Calculated properties

- ZrFe₃Co₈Al₄ (space group #221): r2SCAN largest site-resolved magnetic moment 2.98 Bohr magnetons, volume magnetization μ0M 0.98 T, magnitude of the spin polarization at the Fermi level 100 %, ferromagnetic stabilization energy relative to the lowest competing magnetic order 133 meV per magnetic atom
- TaMnSi₂ (space group #65): r2SCAN largest site-resolved magnetic moment 1.93 Bohr magnetons, volume magnetization μ0M 0.00 T, magnitude of the spin polarization at the Fermi level 0.00 %, ferromagnetic stabilization energy relative to the lowest competing magnetic order -10 meV per magnetic atom
- Ir₂AsO₅ (space group #10): r2SCAN+rVV10 largest site-resolved magnetic moment 0.20 Bohr magnetons, volume magnetization μ0M 0.00 T, magnitude of the spin polarization at the Fermi level 0.00 %, ferromagnetic stabilization energy relative to the lowest competing magnetic order -11 meV per magnetic atom
- CuCoO(AsO4) (space group P-1): r2SCAN+U+rVV10 largest site-resolved magnetic moment 2.61 Bohr magnetons
- Ni₂InGaO₅ (space group #12): r2SCAN+U (remark: the magnetic order is undecided) largest site-resolved magnetic moment 1.70 Bohr magnetons, volume magnetization μ0M 0.24 T, ferromagnetic stabilization energy relative to the lowest competing magnetic order -39.4 meV per magnetic atom
- MnRu (space group #221): r2SCAN largest site-resolved magnetic moment 3.41 Bohr magnetons, volume magnetization μ0M 1.37 T, magnitude of the spin polarization at the Fermi level 62 %, ferromagnetic stabilization energy relative to the lowest competing magnetic order 28 meV per magnetic atom
- Fe3Ge (space group I4/mmm): r2SCAN largest site-resolved magnetic moment 2.76 Bohr magnetons, volume magnetization μ0M 1.85 T, magnitude of the spin polarization at the Fermi level 17 %, ferromagnetic stabilization energy relative to the lowest competing magnetic order 103 meV per magnetic atom; vs measured: Fe3Ge (Ni3Sn type (D019), P63/mmc): saturation moment per atom 1.65 μB (extrapolated to 0 K); Fe3Ge (Pm-3m): ordered moment 2.2 μB (for Fe, by magnetisation measurements)
- AlOsO₄ (space group #65): r2SCAN largest site-resolved magnetic moment 1.04 Bohr magnetons, volume magnetization μ0M 0.00 T, magnitude of the spin polarization at the Fermi level 0.00 %, ferromagnetic stabilization energy relative to the lowest competing magnetic order -42 meV per magnetic atom
- NdFeTe₃ (space group #129): HSE06+D3 (remark: 4f moments left out) largest site-resolved magnetic moment 3.43 Bohr magnetons, volume magnetization μ0M 0.01 T, ferromagnetic stabilization energy relative to the lowest competing magnetic order -116 meV per magnetic atom
- Ti₆Fe₇Zn₅ (space group #166): r2SCAN largest site-resolved magnetic moment 2.66 Bohr magnetons, volume magnetization μ0M 0.41 T, magnitude of the spin polarization at the Fermi level 0.00 %
- Dy2Mn3Si5 (space group P4/mnc): r2SCAN (remark: 4f moments left out; the magnetic order is undecided) largest site-resolved magnetic moment 2.45 Bohr magnetons, volume magnetization μ0M 0.13 T, magnitude of the spin polarization at the Fermi level 12 %, ferromagnetic stabilization energy relative to the lowest competing magnetic order -59 meV per magnetic atom
- SrScCoRuAg (space group #26): r2SCAN largest site-resolved magnetic moment 1.75 Bohr magnetons, volume magnetization μ0M 0.00 T, magnitude of the spin polarization at the Fermi level 0.00 %, ferromagnetic stabilization energy relative to the lowest competing magnetic order -31 meV per magnetic atom
- Ni3MoO6 (space group C2/m): r2SCAN+U (remark: the magnetic order is undecided) largest site-resolved magnetic moment 1.71 Bohr magnetons, volume magnetization μ0M 0.11 T, ferromagnetic stabilization energy relative to the lowest competing magnetic order -60 meV per magnetic atom
- K4ScTi3Te8 (space group R-3m): r2SCAN (remark: the magnetic order is undecided) largest site-resolved magnetic moment 0.96 Bohr magnetons, volume magnetization μ0M 0.07 T, ferromagnetic stabilization energy relative to the lowest competing magnetic order -0.1 meV per magnetic atom
- MgMn₂B₄ (space group #71): r2SCAN largest site-resolved magnetic moment 2.59 Bohr magnetons, volume magnetization μ0M 0.00 T, magnitude of the spin polarization at the Fermi level 0.00 %, ferromagnetic stabilization energy relative to the lowest competing magnetic order -18.6 meV per magnetic atom
- CuMgV₂O₆ (space group #1): r2SCAN+U largest site-resolved magnetic moment 0.71 Bohr magnetons, volume magnetization μ0M 0.12 T